According to r2SCAN+rVV10, La2SnSe4 (No. 12) has a shear elastic modulus of 17.1 GPa, an E of 44.8 GPa, a Poisson ratio of 0.31, a theoretical density of 5.27 g/cm3, a bulk modulus B of 35.4 GPa and a Ranganathan–Ostoja-Starzewski anisotropy index of 0.84.
According to r2SCAN+U+rVV10, CsPbCo2Br8 (No. 148) has a product of resistivity and electron mean free path along the least favourable axis of 247 ×10⁻¹⁶ Ω m² and a spin polarization of the current of 19 %.
At the DFT (r2SCAN) level, Mg4ZrTa3N8 (No. 166) shows an EFG V_zz (Zr) of -0.45 ×10²¹ V/m², a η_Q(Zr) of 0.00, a Zr quadrupolar coupling constant C_Q (absolute value) of 1.92 MHz, a maximum zirconium nuclear quadrupole resonance (NQR) frequency of 0.577 MHz, an EFG V_zz (Ta) of -5.61 ×10²¹ V/m² and a η_Q(Ta) of 0.79.
At the DFT (r2SCAN) level, NiZr3S6 (No. 148) shows a largest on-site spin moment (sphere-integrated) of 0.85 μB.
Experimentally, Sn (I41/amd) has a volume of 27.05 Å³/atom (diffraction). According to DFT (r2SCAN), type-I clathrate Sn has a mean atomic volume of 40 Å³ per atom.
At the DFT (r2SCAN) level, Ca5LaIn6 (No. 65) shows a per-atom electron population of the occupied In(5p) states of 2.6 and an indium 5p band centre (filled states only, Fermi level at zero) of -1.58 eV.
According to DFT (r2SCAN), Ni8Sn2Ge (No. 71) has a Ni 3d partial density of states at the Fermi level per eV per Ni atom of 0.60, a Sn 5s partial density of states at the Fermi level per eV per Sn atom of 0.036, a Sn 5p partial density of states at the Fermi level per eV per Sn atom of 0.28, a Ge 4s partial density of states at the Fermi level per eV per Ge atom of 0.042 and a Ge 4p partial density of states at the Fermi level per eV per Ge atom of 0.27.
According to DFT (r2SCAN), Ca4Mg3 (No. 148) has an Im ε_inter at ħω = 3 eV of 4.2 and an Im ε_inter at ħω = 5 eV of 2.6.
At the r2SCAN+rVV10 shifted to the HSE06 gap level, Rb4InBr5 (I4) shows an index of refraction at 589 nm for light polarized perpendicular to the c-axis of 1.80 and a refractive index along the c axis at 589 nm of 1.84.
According to DFT (r2SCAN), La3Pt3In8 (C2/m) has an average volume of lanthanum atoms by Bader partitioning of 23.3 Å3, an average volume of platinum atoms by Bader partitioning of 27.1 Å3 and an average volume of indium atoms by Bader partitioning of 22.7 Å3.
According to hybrid DFT (HSE06), Ca4LuO(BO3)3 (No. 8) has a calculated E_gap of 6.2 eV.
At the DFT (r2SCAN) level, ordered Mg1.5Zn3.5Au2 (No. 12) shows an optical absorption per unit volume of a small spherical particle in water between 400 and 700 nm of 12 μm²/μm³ and an optical absorption per unit volume of a small spherical particle in water between 700 and 1350 nm of 2.8 μm²/μm³.